Computed values

GaAl6As5Bi2 (R3m, rhombohedral) by PBEsol -> volume per atom 25.2 Å³ per atom
ScInS2 (P63/mmc) by PET-OMAD-S (machine-learned potential) (remark: without LO-TO splitting) -> highest Γ-point phonon frequency 352 cm^-1
ordered AlSb0.5As0.5 (P-4m2, tetragonal), 1/1 superlattice by HLE17 -> hole effective mass m_h* harmonically averaged over directions 0.239 mₑ
AgCuZnSiSe4 (I-4) by HSE03+SOC -> softest optical mode frequency at q = 0 (negative if unstable) 50.96 cm^-1
Ge5SiN8 (F-43m), -0.75% biaxial strain in the (111) plane by HSE12s -> calculated band gap 3.47 eV
ordered W0.5Mo0.5S2 (P-6m2, hexagonal), -2% axial strain in the [11-20] direction by PET-OMAD-S+D3(BJ) (machine-learned potential) -> E_strain 4.870 meV atom⁻¹, uniaxial stress (+ tensile, − compressive) -4.879 GPa
La2Br4ICl (Amm2, orthorhombic), [010]–[100] shear strain: +3.6% by r2SCAN -> E_strain 2.512 meV atom⁻¹, τ 0.657 GPa
BeMgGe2P4 (I-4, tetragonal) by r2SCAN (remark: doubtful) -> conduction-band effective mass 0.50 mₑ
AlGa3PAs3 (Amm2, orthorhombic), biaxially strained by +1.5% in the (001) plane, cell otherwise fixed by PBEsol -> E_strain 5.006 meV atom⁻¹, average in-plane stress (tensile positive) 2.346 GPa
LiNbO3-type MgTiO3 (R3c), -1.5% uniaxial strain along [0001] by PET-OMAD-S (machine-learned potential) -> lattice thermal conductivity at 300 K, averaged over x, y and z 11.57 W/m-K, κ_ph(300 K) perpendicular to the c axis 11.67 W/m-K, κ_L along the c axis at 300 K 11.37 W/m-K, average κ_L at 300 K (isotopically pure) 11.69 W/m-K [experimental value: unstrained MgTiO3 (R-3): thermal conductivity 6.7 W/(m K) (ceramic, 298 K, 1.7% porosity)]
B2 MgAu (Pm-3m, cubic), under biaxial strain of +2.25% in the (001) plane by SOGGA -> volume per atom 17.3 Å³ per atom [experimental value: unstrained MgAu (Pm-3m): volume 17.31 Å³/atom (diffraction)]
In4AlP4Sb (Imm2), +1.5% uniaxial strain along [010], other dimensions held by PET-OMAD-S (machine-learned potential) -> E_strain 1.817 meV atom⁻¹, uniaxial stress (+ tensile, − compressive) 1.492 GPa
SnRu3Sc2 (P-3m1, trigonal) by r2SCAN -> volume per atom 16.2 Å³ per atom
Al3InN2As2 (Cm, monoclinic) by HSE06 -> electronic density of states near the Fermi level (within about 0.2 eV) 0.062 states/eV per atom
AuSn (P-6m2) by PET-OMat-S (machine-learned potential) -> softest optical mode frequency at q = 0 (negative if unstable) 62.97 cm^-1
Al4PAsSb2 (Pmm2, orthorhombic) by MS1 -> enthalpy of formation -0.41 eV/atom
SnGaTi4N2 (P-6m2, hexagonal), in the Zr4GaSnN2 lattice by HSE06 -> electronic density of states near the Fermi level (within about 0.2 eV) 0.502 states/eV per atom
Y2ZnAl (Amm2) by HSE06 -> electronic density of states near the Fermi level (within about 0.2 eV) 0.596 states/eV per atom, average electron speed at the Fermi level 3.586 10⁵ m/s
CoGe2I6 (C2/m, monoclinic) by r2SCAN (remark: doubtful) -> hole effective mass m_h* harmonically averaged over directions 0.565 mₑ
ZnLiP (P63mc, hexagonal) by PET-OMAD-S (machine-learned potential) -> softest optical mode frequency at q = 0 (negative if unstable) 112.6 cm^-1
In4GeSb2Se (I-42m) by r2SCAN+rVV10+SOC -> volume per atom 31.9 Å³ per atom
Cu5Al (F-43m) by LDA -> volume per atom 11.9 Å³ per atom
RbC (P-62m, hexagonal) by PBEsol (remark: without LO-TO splitting) -> highest Γ-point phonon frequency 1846 cm^-1
Ti2InN (R-3m) by MACE-MPA-0 (machine-learned potential) -> softest optical mode frequency at q = 0 (negative if unstable) 86.59 cm^-1
HfZrZnIn (P4mm) by mBEEF -> volume per atom 19.6 Å³ per atom
Au3SbSe4 (P-43m) by LDA -> enthalpy of formation 0.20 eV/atom
Sc2S3 (C2/m, monoclinic), -0.75% axial strain in the [010] direction by r2SCAN -> E_strain 0.453 meV atom⁻¹, uniaxial stress (+ tensile, − compressive) -0.913 GPa
Sn2BeMgP4 (I-4, tetragonal) by PBEsol -> hole effective mass m_h* harmonically averaged over directions 0.243 mₑ, Hill shear modulus 35.35 GPa, modulus of elasticity (Hill average) 90.55 GPa, elastic stiffness constant C11 96.54 GPa, elastic stiffness constant C12 53.52 GPa
Cd2SiO4 (I-42d, tetragonal) by HSE06 -> enthalpy of formation -1.91 eV/atom
SnLaKF6 (P3, trigonal) by LDA (remark: doubtful: it includes the strain energy of another functional's geometry) -> enthalpy of formation -3.42 eV/atom
Rb2NiBr5 (I4mm) by HSE06 -> enthalpy of formation -1.29 eV/atom
cassiterite (SnO2), under biaxial strain of +2% in the (100) plane by r2SCAN -> E_strain 8.210 meV atom⁻¹, average in-plane stress (tensile positive) 5.550 GPa